Computed values

At the r2SCAN meta-GGA level, PdSn2 (I41/acd) shows a cohesive energy E_coh of 3.84 eV/atom.

At the r2SCAN+D3 level, β-SeCl₄ shows a calculated direct band gap of 3.17 eV.

When LiCl (Fm-3m) is measured, the zone-centre LO phonon is 398 cm⁻¹ (derived from TO frequency and measured dielectric constants, Lyddane-Sachs-Teller relation). At the r2SCANh level, rock-salt LiCl (#225) shows a frequency of the highest optical mode at Γ with LO–TO splitting of 402 cm⁻¹ and an ωLO(Γ) of 402 cm⁻¹.

According to rVV10, monoclinic Cu₂GeS₃ has a C33 of 123 GPa, a C44 of 25.5 GPa and a C66 of 36.6 GPa.

According to PBE+D3, cubic Laves phase LaAl₂ (#227) has an atomic volume of 21.6 A^3/atom.

In the lab, EuB6 (Pm-3m) shows a volume of 10.51 Å³/atom (diffraction). According to LAK, EuB₆ (#221) has an atomic volume of 10.4 A^3/atom.

Experiment gives Y5Pb3 (P63/mcm) a formation enthalpy of -518.4 kJ/mol (high-temperature direct synthesis calorimetry). According to HSEsol, Y5Pb3 (P63/mcm) has a heat of formation of -0.79 eV/atom.

According to RPA, monoclinic Li2ZrO3 (C2/c) (on the r2SCAN structure) has a cohesive energy E_coh of 5.65 eV/atom.

In experiments on MnO (Fm-3m), the zone-centre TO phonon is 262 cm⁻¹ (infrared reflectivity oscillator fit). According to AM05, rock-salt MnO (Fm-3m) (remark: the mean of the levels into which its lower symmetry splits it) has a zone-centre transverse optical phonon frequency of 67.3 cm⁻¹.

According to r2SCAN+rVV10, V₂AlC MAX phase (#194) has an atomic volume of 11.8 A^3/atom.

As measured, WC (P-6m2) has a C33 of 972 GPa (single crystal, ultrasonic pulse-echo) and a C44 of 328 GPa (single crystal). According to AM05, δ-WC has a C33 of 1000 GPa, a C44 of 327 GPa and a C66 of 247 GPa.

In the lab, Cr (Im-3m) shows a bulk modulus of 160 GPa (bcc). At the B3LYP level, Cr (Im-3m) shows an incompressibility of 89 GPa.

Experiment gives TmIn3 (Pm-3m) a = 4.455 Å (diffraction). According to optB88-vdW, TmIn3 (Pm-3m) has a length of lattice vector a of 4.610 Å.

Experiment gives TlPbI3 (Cmcm) an optical gap of 2.17 eV (at an unstated temperature, by optical absorption, on a single crystal). At the CAM-B3LYP level, TlPbI₃ (#63) (r2SCAN+rVV10 optimized structure) shows a calculated bandgap of 5.24 eV.

According to DFT (PBEsol), A15 Mo₃Al has a heat of formation of -0.24 eV/atom.

When ErPt3 (Pm-3m) is measured, the volume is 16.63 Å³/atom (diffraction). According to SCAN, L12 ErPt₃ has an atomic volume of 16.3 A^3/atom.